Computed values

- monoclinic MoReS2Te2 (Cm), isolated sheet, layer count 2: r²SCAN+rVV10 DOS near EF (about ±0.2 eV) 0.405 states/eV per atom
- orthorhombic RuNbO4 (Cmmm), (100) face, film 9.7 angstroms in thickness: optB88-vdW (remark: doubtful: it includes the strain energy of another functional's geometry) γ_surf 1.48 J m⁻²
- tetragonal TeSe (P4/mmm): SCAN (remark: doubtful: it includes the strain energy of another functional's geometry) heat of formation 0.12 eV/atom
- fcc Co, (111) face, film 10.1 angstroms in thickness: PBE mean distance to the closest neighbouring atom 2.447 Å, distance between the top and bottom atomic planes of the slab 8.039 Å, min. internuclear distance 2.437 Å
- rhombohedral TiSiC2 (R3m), Si-site Al, -1% biaxial strain in the (0001) plane (indexed on the ordered cell), 1 in 16: PET-OMat-S (machine-learned potential) substitution energy E_sub 0.96 eV
- fluorite-type SrCl2 (Fm-3m), (111) face, film 4.0 angstroms in thickness: PBEsol electron affinity 2.14 eV
- rhombohedral InAl3O6 (R3): PBEsol hole effective mass (harmonic mean over directions) 2.257 m₀
- MnBi2Se2Te2 (R-3m): PBE+D3(BJ) unit-cell parameter a 4.177 Å, lattice parameter c 38.87 Å, density 7.517 g cm⁻³, mean distance to the closest neighbouring atom 2.859 Å, average interlayer distance d 12.96 Å
- FePtNi6 (Fm-3m), Cu substituting for Fe, 1 in 4: AM05 DOS near EF (about ±0.4 eV) 1.187 states/eV per atom, spin polarisation near the Fermi level -53.93 %, total spin moment per cell 24.98 μB, largest on-site spin moment 2.948 μB
- rhombohedral Lu2IrAgBi2 (R3m), neutral vacant Ir site, 24-atom supercell, referenced to the pure elements: PET-OMat-S (machine-learned potential) E_f 1.13 eV
- 2H-ZnS, (10-10) face, film 6.6 angstroms in thickness: PBEsol electron affinity 3.61 eV [observed: ZnS (phase not stated): electron affinity = 3.82 eV (300 K)]
- Cd2Zn5STe6 (R3m): PBE unit-cell parameter a 4.383 Å, lattice parameter c 75.57 Å
- fluorite-type MgF2: LDA atomic volume 9.7 Å^3/atom [observed: MgF2 (P42/mnm): volume = 10.88 Å³/atom (diffraction)]
- Ga (Cmce), (010) surface, 3.8 Å film: LDA WF 4.22 eV [observed: Ga (Cmce): work function = 4.2 eV (metallic)]
- Mo, (111) face, film 10.0 angstroms in thickness: PBE γ_surf 3.00 J m⁻² [observed: Mo (Im-3m): mean surface energy = 1.96 J/m² (at melting point)]
- tetragonal Ti2Ag (I4/mmm): LDA DOS near EF (about ±0.4 eV) 0.783 states/eV per atom
- tetragonal TiNiCu (I4mm), (110) face, film 4.4 angstroms in thickness: PBEsol (remark: doubtful: it includes the strain energy of another functional's geometry) γ_surf 1.92 J m⁻²
- CdHgSTe (P3m1): PBEsol (remark: without LO-TO splitting) maximum zone-center phonon frequency (no LO-TO splitting) 242 cm-1
- trigonal Cs2TiF6 (P-3m1), F-site O, 8.33% O-doped: PBEsol total spin moment per cell 1 μB
- enargite-type Cu3PS4, neutral vacant Cu site (site 1 of 2), 32-site supercell: PBE (remark: doubtful) total spin moment per cell 0.004 μB, largest on-site spin moment 0.000 μB
- AlGaP2 (P-4m2), neutral P-on-Al antisite (site 1 of 2), 24-atom cell: PBE mean radial displacement of the defect's first coordination shell (positive outward) 0.016 Å, maximum change in position of a host atom 0.035 Å
- GaAs, (10-10) film, about 10 Å thick: HSE06@PBE computed band gap Eg 1.69 eV
- trigonal ScAlN2 (P3m1), (11-20) face, film 6.7 angstroms in thickness: PET-OMAD-S (machine-learned potential) γ_surf 1.54 J m⁻²
- rhombohedral BaCaF4 (R-3m), (11-20) face, film 8.3 angstroms in thickness: optB88-vdW electron affinity 1.10 eV